C8H8Cl2O4S (P-1): theory against experiment

Volume. Calculations give 10.9 Å³/atom with r2SCAN+rVV10. Experiment gives 11.94 Å³/atom (296 K, diffraction).